Calculated properties

Calculations on intermetallic Ta2Cd in #139 with PET-OMat-S (machine-learned potential) yield a lowest optical-branch frequency at the BZ center (negative for an imaginary mode) of 140.3 cm-1.
With GGA-PBEsol, we obtain for intermetallic NbMoAl6 in #123 an E_f of -0.3 eV per atom.
Calculations on InAl5AsSb5 in #156 with r2SCAN meta-GGA (remark: doubtful: the gap is so narrow that the bands may be inverted) yield an average electron effective mass of 0.11 m₀.
Calculations on intermetallic Ni3Pd in #139 with PBEsol+DMFT yield a largest long-lived d-shell local moment in the paramagnetic state of 0.440 μ_B, a max. d-shell μ_inst of 1.044 μ_B and a quasi-particle mass in units of the bare band mass of 2.613.
With HSE06+D3, we obtain for InGa2TeSe2 in #156 (-1% (0001) biaxial strain) a lattice strain Δd/d_0 of the (0001) planes of 0.640 %.
With DFT-LDA, we obtain for Al3Te4 in C2/m an E_f of -0.4 eV per atom.
Experimentally, Cd0.75Hg0.25Te (alloy, F-43m) has an optical gap of 1.03 eV (film, electrodeposited, annealed at 300 C, optical absorption). Calculations on Cd3HgTe4 in Amm2 with HSE06 hybrid DFT yield a calculated band-gap energy of 1.0 eV.
With r2SCAN meta-GGA, we obtain for the yttrium gallium nitride YGaN2 in #156 an elastic modulus C33 of 228.1 GPa, an elastic modulus C44 of 25.77 GPa, a ν (Hill average) of 0.362, a speed of sound (longitudinal, polycrystalline) of 6.003 km/s, a transverse elastic wave velocity in the polycrystal of 2.793 km/s and a Debye temperature from elastic constants of 381.7 K.
Calculations on Fe2Al3 in I4/mmm with GGA-PBEsol yield a spin polarization around the Fermi energy of -21.45 %, a G_VRH of 105.6 GPa, an E_Hill of 261.2 GPa, an elastic modulus C11 of 277.4 GPa, an elastic modulus C12 of 132.3 GPa and an elastic modulus C13 of 114.9 GPa.
Calculations on TiP-type HfAs in P63/mmc (+1% biaxial strain in the (0001) plane) with r2SCAN meta-GGA yield a spectral reflectance at 589 nm of 51.47 %, a 589 nm refractive index of 2.654, an optical constant k at λ = 589 nm of 2.919, a 193 nm refractive index of 1.965 and an optical constant k at λ = 193 nm of 2.398.
Calculations on Pb3SiC in #46 with DFT-LDA yield a DOS near E_F (about ±0.2 eV) of 0.306 states/eV per atom.
Calculations on intermetallic Pd3Sn in #225 with GGA-PBEsol yield a volumetric mass density of 11.54 g/cm3, an average nearest-neighbour interatomic distance of 2.736 Å, a lattice constant a of 6.318 Å and a mean bond length between the Pd site and its 8 nearest neighbours of 2.736 Å.
Calculations on intermetallic CoPd5 in #65 (at 7.5 GPa) with BLYP yield a calculated band-gap energy of 0.0 eV.
Calculations on the zirconium ruthenium germanide Zr2RuGe2 in #127 (-1% [110] uniaxial strain) with HSE06 hybrid DFT yield a calculated band-gap energy of 0.0 eV.
Calculations on Ca2Pb4Se3S3 in #10 with r2SCAN meta-GGA (remark: doubtful) yield an average electron effective mass of 0.24 m₀.
With HSE06 hybrid DFT, we obtain for Cs3RbOBr2 in #71 a calculated minimum direct band gap of 1.746 eV.
Calculations on Mg2SnSiAs4 in #82 (+1% (100) biaxial strain) with DFT-LDA yield an average electron effective mass of 0.09 m₀.
In experiments on unstrained ZnSiP2 (I-42d), the band gap is 2.2 eV (approximate value). Calculations on ZnSiP2 in Pna21 (-1.5% uniaxial strain along [100]) with HSE06 hybrid DFT yield a calculated band-gap energy of 2.1 eV.
Calculations on intermetallic Co3PtNi2 in #141 (+1.2% (001) biaxial strain) with GGA-PBEsol yield a lattice strain Δd/d_0 of the (001) planes of -1.403 %.
With vdW-DF3-opt2, we obtain for intermetallic MgAu5Ag2 in #139 an E_f of -0.2 eV per atom.
Calculations on the ruthenium nickel aluminum silicide Ru2Ni3Al3Si2 in #38 ((001) biaxial strain, ε_∥ = +3%, ε_⊥ = 0) with MVS yield a DOS near E_F (about ±0.2 eV) of 0.322 states/eV per atom.
When ScV0.5P0.5O4 (alloy, I41/amd) is measured, the band gap is 3.46 eV (295 K, diffuse reflectance). With r2SCAN meta-GGA, we obtain for Sc2VPO8 in #119 a calculated minimum direct band gap of 3.169 eV.
With HSE06 hybrid DFT, we obtain for YGeTaO6 in #163 an atomic volume of 12 Å3/atom.
With OFR2, we obtain for the zirconium titanium tungsten nitride Zr2TiWN4 in #12 a DOS near E_F (about ±0.2 eV) of 0.293 states/eV per atom.